C7H4OBr2 (P21/m): theory against experiment

### Volume
| source | value | notes |
|---|---|---|
| lab | 12.96 Å³/atom | 123 K, diffraction |
| rVV10 | 12.61 Å³/atom | calculated |
| HSE06+D3(BJ) | 12.85 Å³/atom | calculated |
| HSE06+D3 | 13.34 Å³/atom | calculated |
| r2SCAN+rVV10 | 12.47 Å³/atom | calculated |
| r2SCAN+D3(BJ) | 12.68 Å³/atom | calculated |
| PET-MAD-S 1.6+D3(BJ) (machine-learned potential) | 12.7 Å³/atom | calculated |